When Ta6NbC7 in Immm (+1% biaxial strain in the (001) plane, other dimensions held) is calculated with DFT (r2SCAN), the density of states within about 0.4 eV of the Fermi energy is 0.315 states/eV per atom, the E$_{strain}$ is 5.571 meV/atom and the average in-plane stress (tensile positive) is 7.817 GPa. We ran RPBE on TaMnPtAl in F-43m and found that its density of states within about 0.2 eV of the Fermi energy is 0.690 states/eV per atom, its avg. Fermi velocity v$_{F}$ is 2.441 10⁵ m/s, its spin polarisation near the Fermi level is 58.56 % and its largest single-site spin moment (m$_{max}$) is 0.893 Bohr magnetons. When chalcopyrite MgSiN2 in I-42d (-3.6% biaxial strain in the (001) plane) is calculated with DFT (r2SCAN) (remark: without LO-TO splitting), the top zone-centre optical mode is 902 1/cm. As measured, unstrained MgSiN2 (wurtzite-derived orthorhombic, Pna21) has a highest zone-centre phonon of 1026 cm⁻¹ (powder, Raman). When Fe$_{3}$Mn$_{6}$GeSi$_{2}$ in P$\bar{3}$m1 is calculated with AM05, the density of states within about 0.4 eV of the Fermi energy is 1.030 states/eV per atom, the spin polarisation near the Fermi level is 9.15 % and the largest single-site spin moment (m$_{max}$) is 2.064 Bohr magnetons. We ran GFN1-xTB (tight binding) on cubic silicon nitride (at 4 GPa) and found that its cell volume per atom is 8.9 Å^3/atom. In experiments on Si3N4 (P63/m) at ambient pressure, the volume is 10.39 Å³/atom (150 K, diffraction). We ran SevenNet-0 (machine-learned potential) on Pt$_{3}$NiGe$_{2}$Si$_{2}$ in Pm (remark: without LO-TO splitting) and found that its top zone-centre optical mode is 356 1/cm. We ran DFT (PBEsol) on MgCd$_{2}$ZnTe$_{4}$ in Pm (at 4.5 GPa) and found that its hole effective mass (harmonic mean over directions) is 0.240 m0. We ran DFT (PBEsol) on Pb$_{3}$HfZr$_{2}$S$_{9}$ in Cmmm (on the lattice of Pb3HfTi2S9) (remark: doubtful) and found that its electron effective mass m* is 0.23 m0. When K5SnAs3 in P21/c (-0.5% biaxial strain in the (001) plane) is calculated with DFT-LDA, the calculated lowest direct bandgap is 0.562 eV. When HfZr$_{2}$NbO$_{8}$ in P$\bar{4}$m2 (+3% biaxial strain in the (110) plane, other dimensions held) is calculated with DFT (PBEsol), the calculated bandgap is 0.00 eV. When CdZn$_{5}$P$_{4}$ in P$\bar{4}$2m is calculated with DFT (PBEsol), the cell volume per atom is 18.7 Å^3/atom. When monoclinic ZrO2 in P21/c (-1.5% biaxial strain in the (001) plane) is calculated with rigid-ion Morse (force field), the cell volume per atom is 11.7 Å^3/atom. In the lab, unstrained ZrO2 (P21/c) shows a volume of 11.72 Å³/atom (diffraction).